Computed values

Calculations on NaAgMnH$_6$ (F$\bar{4}$3m) with WC yield a largest spin moment on one atom of 2.807 μB, a magnetocrystalline anisotropy (positive for an easy axis) of 0.000 meV/atom, a magnetocrystalline anisotropy per volume (positive for an easy axis) of 0.000 MJ/m³ and an orbital moment of the most magnetic element of 0.007 μB.
With DFT-r2SCAN, we obtain for Ca$_2$OsBiO$_6$ (R$\bar{3}$) (ε$_{biax}$ = -1% in the (0001) plane) a largest spin moment on one atom of 2.137 μB, a median energy of the optical transitions of 5.237 eV, an energy relative to the unstrained cell of 2.708 meV/atom and a mean in-plane stress, positive in tension of -2.926 GPa.
Calculations on FeB (iron monoboride) (Pnma) (90° magnetic spiral) with DFT-PBEsol yield a largest spin moment on one atom of 0.970 μB, an energy relative to the parallel start of 103.1 meV per Fe atom and a density of states within about 0.4 eV of the Fermi level of 1.140 states/eV per atom. In experiments on FeB (Pnma), the ordered moment is 1.1 μB (for Fe, 4 K, magnetisation).
With DFT-HSE06, we obtain for Cd2Mn2SeTe3 (P3m1) (on the lattice of Cd2Zn2SeTe3) a largest spin moment on one atom of 4.529 μB.
Calculations on CoRhBr$_6$ (R$\bar{3}$) with DFT-HSE06 yield a largest spin moment on one atom of 2.618 μB.
Calculations on Mn$_2$STe (Pmc2$_1$) (at the lattice parameters of Mg$_2$STe) with DFT-r2SCAN yield a largest spin moment on one atom of 4.500 μB.
With LAK, we obtain for Sr2FeNbO6 (Fm-3m) a largest spin moment on one atom of 4.171 μB.
With MVS, we obtain for antifluorite potassium hexachlororhenate (Fm$\bar{3}$m) (remark: not the ground state) a largest spin moment on one atom of 2.394 μB and a median energy of the optical transitions of 9.953 eV. Experiment gives it an ordered moment of 2.6 μB (for Re, neutron diffraction).
With DFT-HSE06, we obtain for MnTiVO$_4$ (Cm) (remark: not the ground state) a largest spin moment on one atom of 4.514 μB.
With DFT-PBEsol, we obtain for CuMoO$_4$ (copper molybdate) (Cmcm) (+2.4% uniaxial deformation along [100], cell otherwise fixed) a largest spin moment on one atom of 0.608 μB, an energy relative to the unstrained cell of 4.067 meV/atom and a uniaxial stress, positive in tension of 4.694 GPa.
With PBEsol+SOC, we obtain for Rb$_2$NaFeBr$_6$ (Fm$\bar{3}$m) (remark: not the ground state) a largest spin moment on one atom of 3.762 μB and a largest orbital moment on one atom, in size of 0.066 μB.
Calculations on Mg$_2$MoInO$_6$ (R3) (ε$_{biax}$ = +1% in the (0001) plane) with DFT-r2SCAN yield a largest spin moment on one atom of 0.855 μB, an energy relative to the unstrained cell of 2.072 meV/atom and a mean in-plane stress, positive in tension of 3.237 GPa.
With SOGGA, we obtain for Ru$_6$CoNi$_3$ (P4mm) (ε$_{biax}$ = -2.4% in the (001) plane) (remark: doubtful) a largest spin moment on one atom of 0.726 μB.
With DFT-r2SCAN, we obtain for Co$_3$V$_4$O$_6$F$_6$ (C2) a largest spin moment on one atom of 2.710 μB.
With PBEsol+SOC, we obtain for a sheet of PuCl3 a largest spin moment on one atom of 4.649 μB and a largest orbital moment on one atom, in size of 3.309 μB.
Calculations on CdIrF$_6$ (R$\bar{3}$) with DFT (LDA) (remark: doubtful: the smearing may have much effect on the result) yield a largest spin moment on one atom of 0.558 μB.